r2SCAN meta-GGA run on Cu3 K1 Te2 (space group #12) finished: formation energy = -0.4 eV per atom
r2SCAN meta-GGA run on Hg3 Ir1 Tm4 (space group #123) finished: volume = 23 A^3/atom
r²SCAN+rVV10 run on S1 Sb3 Te2 (space group #164) finished: calculated band gap = 0.0 eV
r²SCAN+rVV10 run on Ag2 O3 Se1 (space group #157) finished: volume = 17 A^3/atom [experiment: Ag2 O3 Se1 (P21/c): volume = 14.53 Å³/atom (diffraction)]
DFT (PBEsol) run on Cd2 Ge1 S4 (space group #121) finished: theoretical density = 4.12 g/cm3
r2SCAN meta-GGA run on Cu1 K1 Te3 Ti1 (space group #20) finished: theoretical density = 4.46 g/cm3, formation energy with respect to competing phases = 49 meV atom⁻¹, E_coh = 3.49 eV per atom
r2SCAN meta-GGA run on As2 Na2 Te1 Zn3 (space group #186) finished: r2SCAN electronic dielectric constant = 8.78
HSE06 with spin-orbit coupling run on S1 Se2 Tl2 (space group #36) finished: calculated band gap = 0.7 eV
DFT (PBEsol) run on Ag1 Bi2 Na1 S4 (space group #12) finished: PBEsol share of the thermal expansion from γ > 0 modes offset by γ < 0 modes at room temperature = 0.0 %
rev-vdW-DF2 run on Br2 F1 Mo1 (space group #12) finished: volume = 23 A^3/atom
r2SCAN meta-GGA run on Pt1 Rb2 (space group #225) finished: formation energy = 0.0 eV per atom
a fit to the RPA's screening (on r²SCAN's bands) run on Ca1 Li2 Na2 P2 (space group #166) finished: range-separation parameter μ = 1.13 Å⁻¹
r2SCAN meta-GGA run on Hf1 O6 Sr2 Zr1 (space group #14) finished: static k value = 32
Boltzmann equation in PET-MAD, on a structure that the potential relaxed and DFT didn't run on Ge1 Rb2 S3 (space group #12), temperature: 300 finished: directionally averaged lattice contribution to the thermal conductivity at room temperature (MLFF + BTE) = 0.54 W/(m K), κL along the highest-κL direction (BTE, MLIP, 300 K) = 0.62 W/(m K), smallest eigenvalue of κ_lat (ML potential, phonon BTE, T = 300 K) = 0.43 W/(m K), κph anisotropy ratio (max/min, 300 K, MLFF + BTE) = 1.46, MLIP-BTE average κ_lat at room temperature with no isotope scattering = 0.55 W/(m K), avg. phonon linewidth/frequency (300 K, BTE, ML potential) = 7.6 %
r²SCAN+rVV10 run on O3 Rb2 Sn2 (space group #59) finished: maximum eigenvalue of the hole effective-mass tensor = 0.40 m_0, energy separation between the highest and second-highest valence bands at the VBM k-point = 0.97 eV, closest approach in energy of the next band to the lowest conduction band in the vicinity of the CBM = 0.01 eV, smallest energy separation to the next band among states near the valence band maximum = 0.86 eV, averaged effective mass of the heavier carrier type (electron or hole) = 0.48 m_0
r²SCAN+rVV10 run on RbAuS2 (space group P4/mbm) finished: static k value = 8
r2SCAN meta-GGA run on Ag1 As2 B1 Cs2 (space group #12) finished: volume = 35 A^3/atom
r2SCAN meta-GGA run on Heusler YPd2Sn finished: incompressibility = 118 GPa
r2SCAN meta-GGA run on Ca1 Pb1 (space group #123) finished: calculated band gap = 0.0 eV
r²SCAN+rVV10 run on Sr2MgP2 (space group Ibam) finished: magnetization M = 0.0 μB per atom
r²SCAN+rVV10 run on K2PtH5 (space group P4/mmm) finished: volume = 15 A^3/atom
Boltzmann equation in r²SCAN run on Ba2 Ce1 Li2 O5 (space group #12) finished: average lattice thermal conductivity at room temperature (r2SCAN) = 3.64 W/(m K)
r2SCAN meta-GGA run on Bi1 Ga1 O3 (space group #161) finished: average LO phonon energy = 61 meV, electronic dielectric constant used for the polaron calculation = 5.52, total (electronic + ionic) dielectric constant used for polaron modeling = 37.9
HSE06+D3 run on CaMgSbBr (space group P-3m1) finished: magnetization M = 0.0 μB per atom
r²SCAN+rVV10 run on TeO2 (space group Pnma) finished: theoretical density = 6.20 g/cm3, formation energy with respect to competing phases = 30 meV atom⁻¹, E_coh = 3.82 eV per atom [experiment: TeO2 (P41212): cohesive energy = 3.57 eV per atom (heats of formation); TeO2 (tetragonal, P41212): density = 5.99 g/cm³ (298 K, X-ray density)]
r²SCAN+U run on Li4 Ni3 O9 Ti2 (space group #12) finished: volume = 9 A^3/atom
r²SCAN+rVV10 run on Li5Cu2Ge2 (space group P-3m1) finished: theoretical density = 4.25 g/cm3, formation energy with respect to competing phases = 62 meV atom⁻¹, E_coh = 2.97 eV per atom, density of states at the Fermi energy = 0.21 per eV per atom
HSE06 hybrid DFT run on As1 Be1 Na1 (space group #187) finished: calculated band gap = 1.0 eV
r²SCAN+rVV10 run on Cl1 I2 In3 (space group #63) finished: volume = 33 A^3/atom
r²SCAN+rVV10 run on GeS2-II finished: volume = 23 A^3/atom [experiment: volume = 22.88 Å³/atom (diffraction)]
r2SCAN meta-GGA run on Bi2 Sn2 Sr1 (space group #164) finished: formation energy = -0.3 eV per atom
DFT (PBEsol) run on H6 Rh1 Th1 (space group #216) finished: Allen–Dynes logarithmic average frequency = 41.6 meV, λep⟨(ħω)²⟩ = 3105 meV²